With N12, we obtain for NiBiNO (P4/nmm) (at 3 GPa) a volume per atom of 12.7 Å^3/atom.
With EAM (force field), we obtain for Co4Fe3Pd (Pm) (+1.5% biaxial strain in the (001) plane) a volume per atom of 11.8 Å^3/atom.
Calculations on wurtzite magnesium sulfide (P6_3mc) with PBEsol yield a volume per atom of 22.5 Å^3/atom. Experiment gives MgS (Fm-3m) a volume of 17.61 Å³/atom (diffraction).
Calculations on CuOSSc (R-3m) with PBEsol yield a volume per atom of 13.3 Å^3/atom.